Crystal & Space group & Case & Method & Remark & Result & measured \\
\hline
wurtzite ZnO & P63mc & - & HSE12s & - & computed lowest direct band-gap energy E$_{dir}$ 2.957 eV & band gap 3.2 eV (wurtzite) \\
face-centered cubic Ru & - & - & mBEEF & - & D(E) averaged from about 0.4 eV below to about 0.4 eV above E$_{F}$ 1.037 states/eV per atom & - \\
Mg2SiGeP3Bi & P1 & - & DFT (r2SCAN) & - & average bond length from Ge to its 3 closest atoms 2.362 Å & - \\
TiMo2AlN4 & P3m1 & - & r²SCAN+SOC & - & D(E) averaged from about 0.2 eV below to about 0.2 eV above E$_{F}$ 0.396 states/eV per atom & - \\
monoclinic Zn$_{2}$Pb$_{2}$STe$_{2}$Se & No. 6 & - & PET-OMAD-S (machine-learned potential) & - & bulk modulus K 35 GPa & - \\
hexagonal MoWS$_{4}$ & No. 187 & - & HSE06+D3(BJ) & - & computed bandgap 1.37 eV & MoWS4 (alloy, P63/mmc): band gap 1.4 eV (photoluminescence at ambient conditions) \\
monoclinic Ba$_{3}$SiSe$_{2}$S$_{2}$O & No. 8 & - & MACE-MPA-0 (machine-learned potential) & - & volume per atom 29.7 Å³/atom & - \\
rhombohedral Lu$_{2}$TeS & No. 166 & - & DFT (r2SCAN) & doubtful & c-axis Drude plasma frequency 1.260 eV; bulk resistivity × MFP, c direction 125.4 10⁻¹⁶ Ω m² & - \\
monoclinic Cd$_{2}$Si$_{2}$AsSb$_{3}$ & No. 5 & - & hybrid DFT (HSE06) & - & computed bandgap 0.90 eV & - \\
monoclinic BaC$_{2}$N$_{2}$Se$_{2}$ & No. 15 & - & DD-RSH-CAM & - & computed lowest direct band-gap energy E$_{dir}$ 6.020 eV & - \\
rhombohedral RuNb$_{2}$Ti$_{2}$ & No. 166 & - & SCAN & doubtful: it includes the strain energy of another functional's geometry & enthalpy of mixing ΔH$_{mix}$ from the R$\bar{3}$m end members Ti$_{4}$Ru and Nb$_{4}$Ru 55.49 meV per atom & - \\
tetragonal Ga$_{2}$FeTe$_{4}$ & No. 111 & - & hybrid DFT (HSE06) & not the ground state & lowest zone-centre optic mode frequency (negative when imaginary) 57.06 cm-1 & - \\
orthorhombic Be$_{5}$STe$_{4}$ & No. 44 & - & DFT-PBEsol & - & ΔH$_{f}$ -0.46 eV per atom & - \\
LaV2Si2C & P4/mmm & - & DFT (r2SCAN) & - & bulk resistivity × MFP, c direction 35.77 10⁻¹⁶ Ω m² & - \\
AlB2-type TiB2 & P6/mmm & - & DFT (r2SCAN) & - & volume per atom 8.5 Å³/atom & volume 8.55 Å³/atom (diffraction) \\
orthorhombic ScLuTe$_{2}$BrCl & No. 25 & -3% biaxial strain in the (001) plane & HSE06+D3 & - & a 3.889 Å; lattice parameter b 5.727 Å; c 8.212 Å; crystallographic density D$_{x}$ 5.360 g/cm^3; average distance from each atom to its closest neighbor 2.708 Å; minimum first-shell distance around Lu 2.736 Å & - \\
orthorhombic Al$_{4}$P$_{2}$AsSb & No. 38 & - & DFT-PBEsol & - & volume per atom 23.0 Å³/atom & - \\
tetragonal WVTi$_{2}$N$_{2}$ & No. 99 & - & DFT-PBEsol & - & lowest zone-centre optic mode frequency (negative when imaginary) 54.13 cm-1 & - \\
rhombohedral AlYLa$_{2}$O$_{6}$ & No. 148 & - & mTASK & doubtful & m$_{e}$* 3.03 m0 & - \\
monoclinic ThAgLiCs$_{2}$O$_{4}$ & No. 8 & on the lattice of Rb2LiAgThO4 & DFT-PBEsol & - & lowest zone-centre optic mode frequency (negative when imaginary) 54.37 cm-1 & - \\
cubic Li$_{3}$As & No. 223 & on the lattice of Li3P & DFT-PBEsol & - & lowest zone-centre optic mode frequency (negative when imaginary) 139.0 cm-1; linear birefringence (e-ray index minus o-ray index) 0.000 & - \\
CaRhCoP2 & I-4m2 & +3% shear strain between [110] and [001] & MACE-MPA-0 (machine-learned potential) & without LO-TO splitting & highest Γ-point phonon frequency 339 cm-1 & - \\
rhombohedral Al$_{2}$Ga$_{2}$BP$_{5}$ & No. 160 & on the lattice of Ga2Al2BAs5 & MS2 & - & computed bandgap 1.22 eV & - \\
Ru5PdSi4 & P4/mmm & - & SevenNet-l3i5 (machine-learned potential) & - & volume per atom 13.1 Å³/atom & - \\
monoclinic Zn$_{5}$MgS$_{2}$Se$_{2}$Te$_{2}$ & No. 5 & - & mBEEF & doubtful: it includes the strain energy of another functional's geometry & enthalpy of mixing ΔH$_{mix}$ from the Imm2 end members Mg$_{3}$SSeTe and Zn$_{3}$SSeTe -11.49 meV per atom & - \\
cubic Laves phase Cr$_{2}$Ta & - & -2% uniaxial strain along [111] & PET-OMAD-S (machine-learned potential) & - & lowest zone-centre optic mode frequency (negative when imaginary) 143.7 cm-1 & - \\
hexagonal CoSe & No. 194 & - & DFT-PBEsol & doubtful & avg. Fermi velocity v$_{F}$ 3.476 10⁵ m/s & - \\
HfTi2GeO8 & Cmmm & - & r²SCAN+rVV10 & - & volume per atom 10.6 Å³/atom & - \\
tetragonal Co$_{3}$Rh$_{3}$MoTi & No. 115 & - & DFT-PBEsol & - & bulk resistivity at room temperature 13.1 uOhm cm & - \\
CuAlGaO4 & Imma & - & SOGGA & doubtful: the cell and its end members may not have kept one structure & enthalpy of mixing ΔH$_{mix}$ from the Fd$\bar{3}$m end members CuAl$_{2}$O$_{4}$ and CuGa$_{2}$O$_{4}$ 4.672 meV per atom & - \\
Fr2Na3Br5 & C2/m & - & DFT (r2SCAN) & - & static dielectric constant κ 6.3 & - \\
Cd2HgZn3S6 & P3m1 & -1% biaxial strain in the (10-10) plane & Stillinger-Weber (force field) & - & strain energy E$_{s}$ 2.036 meV per atom; mean in-plane stress σ$_{∥}$ (positive = tensile) -1.486 GPa & - \\